Calculated properties

## Y<sub>2</sub>MgTe<sub>4</sub> (space group P-6m2, no. 187), +2% biaxial strain in the (0001) plane
LDA results
remark: doubtful: the result may have an error that comes from the set-up or the analysis
average electron effective mass: 0.93 m₀

## ordered Ga<sub>0.5</sub>In<sub>0.5</sub>As<sub>0.25</sub>Sb<sub>0.75</sub> (space group Pm, no. 6)
r2SCAN results
average distance from the In site to its 4 nearest neighbors: 2.751 angstrom

## Sn<sub>2</sub>Fe (space group Fmmm, no. 69), -2% uniaxial strain along [001]
CHGNet 0.3.0 (machine-learned potential) results
E<sub>strain</sub>: 1.296 meV per atom
longitudinal stress in uniaxial tension (+) or compression (−): -1.124 GPa

## ordered LiIn<sub>0.5</sub>Ga<sub>0.5</sub>O<sub>2</sub> (space group P2/m, no. 10)
PBEsol results
Hill shear modulus: 62.88 GPa
E<sub>Hill</sub>: 159.8 GPa
Poisson's ratio (Hill): 0.271
longitudinal sound velocity v<sub>l</sub> (polycrystalline): 6.027 km/s
polycrystalline transverse sound velocity: 3.380 km/s

## wurtzite AlN (space group P63mc), -1.6% uniaxial strain along [11-20]
PBE+D3(BJ) results
theoretical electronic band gap: 4.4 eV
observed: unstrained AlN (P63mc): band gap 6.0 eV (direct)

## ordered Ge<sub>0.25</sub>Si<sub>0.75</sub>O<sub>2</sub> (space group C2, no. 5), -1% uniaxial strain along [010]
GLLB-SC results
average electron effective mass: 0.67 m₀

## AlPdZrHf (space group F-43m, no. 216)
PBEsol results
formation enthalpy: -0.2 eV atom⁻¹

## AlBN<sub>2</sub> (space group P3m1, no. 156), -2.4% biaxial strain in the (0001) plane
HSE06 results
theoretical minimum direct energy gap: 6.473 eV

## Fe4N (space group Pm-3m), -0.5% uniaxial strain along [001]
PBE results
remark: doubtful
E<sub>strain</sub>: 0.360 meV per atom
longitudinal stress in uniaxial tension (+) or compression (−): -1.267 GPa

## SnZrSrPbO<sub>6</sub> (space group P4/mmm, no. 123)
PBEsol results
a: 4.112 angstrom
unit-cell edge length c: 16.36 angstrom
density: 7.212 g cm⁻³
average nearest-neighbor distance: 2.211 angstrom
min. Zr–1NN distance: 2.057 angstrom
maximum first-shell Zr–neighbour separation r<sub>max</sub>: 2.085 angstrom

## Ir<sub>3</sub>Ti<sub>3</sub>GeSi<sub>2</sub> (space group P-62m, no. 189)
MACE-MPA-0 (machine-learned potential) results
Hill shear modulus: 74.17 GPa
E<sub>Hill</sub>: 197.2 GPa
elastic constant C<sub>11</sub>: 276.3 GPa
elastic constant C<sub>12</sub>: 131.6 GPa
elastic constant C<sub>13</sub>: 164.4 GPa
elastic constant C<sub>33</sub>: 264.4 GPa

## ordered InSe<sub>0.5</sub>S<sub>0.5</sub> (space group R3m, no. 160), +1.5% biaxial strain in the (0001) plane
GW (G₀W₀@PBE) results
theoretical electronic band gap: 0.8 eV

## BSb, ultrathin sheet
PBEsol0 results
ionization potential: 5.1 eV

## BiTaSc<sub>2</sub>O<sub>8</sub> (space group I-4, no. 82), on the lattice of Sc2TaNbO8
rev-vdW-DF2 results
theoretical minimum direct energy gap: 1.826 eV

## Fe<sub>4</sub>Mn<sub>3</sub>SrO<sub>12</sub> (space group Immm, no. 71)
PBE+U results
cell volume per atom: 11 Å^3/atom

## ordered Si<sub>1.5</sub>Ge<sub>0.5</sub>C (space group Imm2, no. 44), -0.8% uniaxial strain along [100]
revPBE results
electronic density of states near the Fermi level (within about 0.2 eV): 0.134 states/eV per atom

## ordered Cd<sub>0.5</sub>Hg<sub>0.25</sub>Zn<sub>0.25</sub>S (space group Cm, no. 8)
LDA results
remark: doubtful: it includes the strain energy of another functional's geometry
formation enthalpy: -0.6 eV atom⁻¹

## rock-salt HfN
PET-OMat-S (machine-learned potential) results
Hill shear modulus: 134.8 GPa
E<sub>Hill</sub>: 343.7 GPa
elastic constant C<sub>11</sub>: 521.7 GPa
elastic constant C<sub>12</sub>: 121.2 GPa
elastic constant C<sub>44</sub>: 103.2 GPa
Poisson's ratio (Hill): 0.275
observed: shear modulus 141 GPa (isotropic average), Young's modulus 420 GPa (ceramic, 298 K, 5% porosity), C11 679 GPa (295 K, neutron scattering), C12 119 GPa (rock salt), C44 150 GPa (295 K, neutron scattering), Poisson's ratio 0.25 (cubic)

## Al<sub>3</sub>B<sub>3</sub>N<sub>4</sub>As<sub>2</sub> (space group P3m1, no. 156)
TPSS results
theoretical electronic band gap: 0.0 eV

## InSc<sub>2</sub>Y<sub>9</sub>N<sub>12</sub> (space group C2/m, no. 12), +3% uniaxial strain along [001]
PET-OMat-S (machine-learned potential) results
E<sub>strain</sub>: 11.09 meV per atom
longitudinal stress in uniaxial tension (+) or compression (−): 8.483 GPa

## ordered Hf<sub>0.5</sub>Zr<sub>0.5</sub>S<sub>1.5</sub>Se<sub>0.5</sub> (space group P3m1, no. 156)
PBE+D3(BJ) results
a: 3.643 angstrom
unit-cell edge length c: 11.65 angstrom
density: 5.518 g cm⁻³
average nearest-neighbor distance: 2.567 angstrom
min. Se–1NN distance: 2.683 angstrom
maximum first-shell Se–neighbour separation r<sub>max</sub>: 2.683 angstrom

## ordered CdTe<sub>0.75</sub>Se<sub>0.25</sub> (space group P-43m, no. 215), +0.5% biaxial strain in the (111) plane
bond-order (force field) results
E<sub>strain</sub>: 0.378 meV per atom
mean in-plane stress σ<sub>∥</sub> (positive = tensile): 0.370 GPa

## CoNiBe<sub>2</sub> (space group Fm-3m, no. 225)
PBEsol results
cell volume per atom: 8 Å^3/atom

## Sn3Hf3N8 (space group Imm2)
PBE results
remark: doubtful: it includes the strain energy of another functional's geometry
formation enthalpy: -0.6 eV atom⁻¹

## Ga<sub>3</sub>PAs<sub>2</sub> (space group I-4m2, no. 119)
r2SCAN results
ε<sub>s</sub>: 13

## ordered AgCl<sub>0.5</sub>I<sub>0.5</sub> (space group P3m1, no. 156)
LDA (VWN) results
average electron effective mass: 0.18 m₀

## Hg3STe2 (space group I-4m2)
Stillinger-Weber (force field) results
minimum optical phonon frequency ω<sub>min</sub> at the Γ point (imaginary modes negative): 46.04 cm⁻¹

## SnRu<sub>2</sub>PbO<sub>6</sub> (space group P4/mmm, no. 123)
PBE results
a: 3.981 angstrom
unit-cell edge length c: 7.913 angstrom
density: 8.261 g cm⁻³
average nearest-neighbor distance: 2.145 angstrom

## ScN (space group P63mc), on the lattice of InN
PBEsol results
remark: without LO-TO splitting
maximum zone-center phonon frequency (no LO-TO splitting): 523 cm⁻¹
observed: ScN (Fm-3m): highest zone-centre phonon 340.7 cm⁻¹ (film, spectroscopic ellipsometry)

## Ge<sub>2</sub>SiC (space group P3m1, no. 156), at 12 GPa
LDA results
cell volume per atom: 15 Å^3/atom

## In2Ga3N5 (space group R3m), -3.6% biaxial strain in the (0001) plane
GFN1-xTB (tight binding) results
E<sub>strain</sub>: 21.23 meV per atom
mean in-plane stress σ<sub>∥</sub> (positive = tensile): -6.897 GPa

## ordered MnS<sub>0.5</sub>Se<sub>0.5</sub> (space group C222, no. 21)
PBE results
net spin moment: 0.0 μB per atom